Calculated properties

Within GGA-PBEsol, ordered In0.5Al1.5O3 (space group R3) is found to have a formation energy of -2.73 eV/atom.
PbCd5S2Se4 (space group Cm) (+0.75% strain applied along the [010] axis) was studied in GLLB-SC, where its mean electron effective mass equals 0.23 m_e.
BaCuF4 (space group Cmc21) was studied in GGA-PBE, where its volume equals 15.2 Å³/atom. Experiment gives it a volume of 14.46 Å³/atom (diffraction).
NbMo5IrPt (space group Pmm2) was studied in PET-OMat-S (machine-learned potential), where its volume equals 15.9 Å³/atom.
Within SCAN, In2ScAlN4 (space group Cm) (constrained to the In2GaAlN4 lattice) is found to have a computed band gap of 1.52 eV.
Within GGA-PBE, Sc3BSn (space group Pm-3m) (constrained to the Sc3BPb lattice) is found to have a shear modulus (Hill average) of 65.71 GPa, a Young's modulus (Hill average) of 153.5 GPa, an elastic constant C11 of 182.1 GPa, an elastic constant C12 of 24.38 GPa, an elastic constant C44 of 58.15 GPa and a Poisson's ratio (Hill average) of 0.168.
Within vdW-DF, Ba3HfPb2O9 (space group P4/mmm) (remark: doubtful) is found to have a density of states within about 0.4 eV of the Fermi level of 0.059 states/eV per atom.
Within r²SCAN, PtFe (space group R-3m) (-3% (0001) biaxial strain) (remark: not the ground state) is found to have a density of states within about 0.4 eV of the Fermi level of 0.816 states/eV per atom and a largest spin moment on one atom of 2.912 μB. Experimentally, unstrained PtFe (CuAuI type, P4/mmm) has an ordered moment of 2.8 μB (for Fe, 300 K, atomically ordered).